PBE+D3 predicts that the MgCdSe2 (110) surface (I-42d) (film 17.0 angstroms in thickness) has an IP of 6.01 eV.

PBE+D3(BJ) gives a two-dimensional structure of epsilon-indium monoselenide (3 ML) an electron affinity (EA) of 4.66 eV. In experiments on InSe (layered, R3m), the electron affinity is 4.45 eV (few layers).

DFT (PBEsol) predicts that rock-salt sodium fluoride has a calculated bandgap of 6.18 eV. In the lab, it shows a band gap of 11.5 eV.

HSE06@PBE predicts that the (001) surface of NaSb (P21/c) (16.4 Å film) has an IP of 3.72 eV.

HSE06@PBE predicts that the MgZn5O6 (10-10) surface (P31m) (film 9.9 angstroms in thickness) has an IP of 7.73 eV.

DFT (PBEsol) gives Al5InP2As3Sb (P1) an average electron effective mass of 0.15 m₀.

PBE+D3(BJ) gives a sheet of In4Se3S (C2/m) (1 layer) (remark: doubtful) an IP of 6.12 eV.

DFT (PBE) gives Bi substituting for Sn (site 2 of 2) in HfSn2GeO8 (Imm2) (25% Bi) a unit-cell edge length a of 6.798 Å, a unit cell dimension b of 6.772 Å, a cell parameter along the c axis of 6.418 Å, an average distance from the dopant site to its 6 nearest neighbors of 2.206 Å and a lattice volume change on a per-atom basis of 3.134 %.